Simulation summary

* Ag3Pd2Sn (C2), at 10 GPa: hybrid DFT (HSE06) computed band gap 0.0 eV
* Au1 Ba2 Cd1 Zn4 (#6): rMS-RPBEl (remark: doubtful: it includes the strain energy of another functional's geometry) formation energy -0.2 eV/atom
* Kr (#194), under an applied pressure of 2 GPa: HSEsol computed band gap 8.7 eV; vs measured: Kr (solid) at ambient pressure: band gap 11.6 eV (between occupied and unoccupied single-particle bands)
* Cd4 S2 Se1 Te1 (#156): DFT (r2SCAN) computed smallest direct gap 0.352 eV
* Bi1 C2 Hf4 In1 (#187), in the unit cell of Hf$_{4}$InC$_{2}$Sb: DFT (LDA) density of states within about 0.2 eV of the Fermi level 0.288 states/eV per atom
* Co2 Ni3 Pt2 (#12): HSE03 (remark: doubtful: it relaxed to a cell whose proportions differ from the given one's by over 8%) density of states within about 0.2 eV of the Fermi level 0.344 states/eV per atom, spin polarisation near the Fermi level -32.71 %, largest spin moment on one atom 2.329 μB
* Al1 B2 (#191), uniaxial strain ε = +2% along [11$\bar{2}$0]: r2SCAN+rVV10 volume 9 Å³/atom
* InGaCrAlO6 (R3), spins up-up-down: DFT-PBEsol mean distance to the nearest neighbour 1.940 Å
* Cl1 Cr2 I1 S2 (#25): r2SCANh computed band gap 1.4 eV
* Cd6 Mg2 Sr1 (#71): DFT (r2SCAN) density 6.186 g/cm³, mean distance to the nearest neighbour 2.957 Å, lattice constant a 3.516 Å, lattice constant b 8.450 Å, lattice constant c 14.65 Å, mean distance from the Cd site to its first shell of neighbours 3.036 Å
* Fe1 O4 Sb1 (#109): DFT (LDA) computed band gap 0.0 eV
* stannite Cu$_{2}$CdGeTe$_{4}$, under biaxial strain of +2.4% in the (001) plane, other dimensions fixed: DFT-PBEsol computed band gap 0.0 eV
* Al1 C2 Ta2 Zr3 (#156): PET-OMat-S (machine-learned potential) shear modulus (Hill average) 49.13 GPa, Young's modulus (Hill average) 131.4 GPa, elastic constant C11 223.4 GPa, elastic constant C12 110.5 GPa, elastic constant C13 79.54 GPa, elastic constant C33 227.0 GPa
* La2 O3 (#62), -0.5% (100) biaxial strain: DFT (r2SCAN) volume 16 Å³/atom; vs measured: unstrained La2 O3 (Ia-3): volume 18.62 Å³/atom (diffraction)
* Al1 Au1 Li1 Sc1 (#216): DFT-PBEsol elastic constant C44 90.44 GPa, Poisson's ratio (Hill average) 0.239, longitudinal speed of sound in a polycrystal 5.078 km/s, transverse speed of sound in a polycrystal 2.972 km/s, elastic Debye temperature 388.3 K
* Mn1 P2 Pd1 Zr4 (#6): DFT-PBEsol net magnetic moment 0.2 μB/atom
* AgCu5 (R32): hybrid DFT (HSE06) computed band gap 0.0 eV
* Cd1 F6 Li1 Rb2 (#225): DFT (r2SCAN) formation energy -2.6 eV/atom
* Zr2VS4Se2 (P3m1), at 2 GPa: r2SCAN+D3(BJ) volume 21 Å³/atom
* cementite-type Cr$_{3}$C: HISS volume 9 Å³/atom
* Mo2 Ru1 (#164): hybrid DFT (HSE06) volume 15 Å³/atom
* Mn6 Sn1 Zn1 (#6), under an applied pressure of 4 GPa: DFT-PBEsol density of states within about 0.2 eV of the Fermi level 1.127 states/eV per atom, spin polarisation near the Fermi level -11.97 %, largest spin moment on one atom 2.180 μB
* Al1 Co7 Fe1 Ta3 (#156): PET-OMat-S (machine-learned potential) formation energy -0.3 eV/atom
* SnTiBr6 (Fm-3m): DFT (LDA) Poisson's ratio (Hill average) 0.374